compound  space group  system  functional  volume [Å³/atom]  expt.
orthorhombic BiGaPAs  Pmm2, No. 25  -  PBEsol  27  -
rhombohedral ZnHgSSe  R3m, No. 160  -  Stillinger-Weber (force field)  24  -
CuAu-type copper indium selenide  -  +3% [001] uniaxial strain  r2SCAN  25  unstrained CuInSe2 (I-42d): volume = 24.24 Å³/atom (diffraction)
fluorite-type cobalt disilicide  -  (110)-plane biaxial strain: -1.5%  PET-MAD-S 1.6 (machine-learned potential)  12  unstrained CoSi2 (Fm-3m): volume = 12.87 Å³/atom (diffraction)